First-principles data

## Rb3Ta(O2)4 (space group I-42m)
DFT-r2SCAN results
remark: without LO-TO splitting
highest-frequency Γ mode without LO–TO splitting: 901 1/cm
observed: highest zone-centre phonon = 831 cm⁻¹ (powder, room-temperature Raman)

## Au2Tl2Br (space group I4/mmm)
r²SCAN+rVV10 results
solar absorptance of a flat surface: 54 %
−Re(ε)/Im(ε) at a wavelength of 633 nm: 0.00
optical reflectance for 633 nm light: 30 %
ΔR between polarizations at 633 nm: 19 points

## C1 Lu3 Sb1 (space group Pm-3m, cubic)
DFT-r2SCAN results
E_form: -0.73 eV/atom

## CaAuAs (space group F-43m), temperature: 300, doping: 20
scattering in proportion to the density of states in r²SCAN with spin-orbit coupling results
n-type Seebeck coefficient S (n = 10²⁰ cm⁻³, T = 300 K, scattering rate ∝ DOS): -57 μV/K
thermoelectric power for 10²⁰ holes/cm³ at 300 K in the DOS scattering model: 23 μV/K